Simulation summary

TiNbGe2As2 in P4mm | HSEsol | calculated electronic band gap 0.00 eV
AlSb in F-43m, under biaxial strain of +0.75% in the (110) plane | DD-PBE0 | calculated electronic band gap 1.63 eV [experiment: unstrained AlSb (sphalerite, F-43m): band gap = 1.58 eV (300 K, indirect)]
HfSnS2Se2 in Cm, -1.5% uniaxial strain along [001] | rVV10 | calculated electronic band gap 0.00 eV
Cr2Mn in Cmcm | HSE | calculated electronic band gap 0.00 eV
GaPOS3 in P1 | r²SCAN | calculated electronic band gap 3.39 eV
MgLa2O4 in Imma, fixed MgY2O4 cell | HSE | calculated electronic band gap 3.68 eV
ordered CuIn0.5Ga0.5Te2 in I-4 | HISS | calculated electronic band gap 1.52 eV [experiment: CuIn0.5Ga0.5Te2 (alloy, I-42d): band gap = 1.27 eV (film, optical absorption)]
Al3BAs3Sb in P3m1 | HSE | calculated electronic band gap 0.00 eV
Hg3In3As2PSe3 in Cm, +4.5% biaxial strain in the (010) plane, other dimensions held | r²SCAN | calculated electronic band gap 0.00 eV
ordered Cs0.5K0.5MgSb0.25P0.75 in I4mm, fixed Cs2K2Mg4SbAs3 cell | HSE | calculated electronic band gap 1.74 eV
ordered Cd0.2Mg0.6Zn0.2S0.4Te0.6 in Cm, under biaxial strain of -1.6% in the (001) plane | LAK | calculated electronic band gap 2.00 eV
Mg2STe in R3m | HSE | calculated electronic band gap 2.32 eV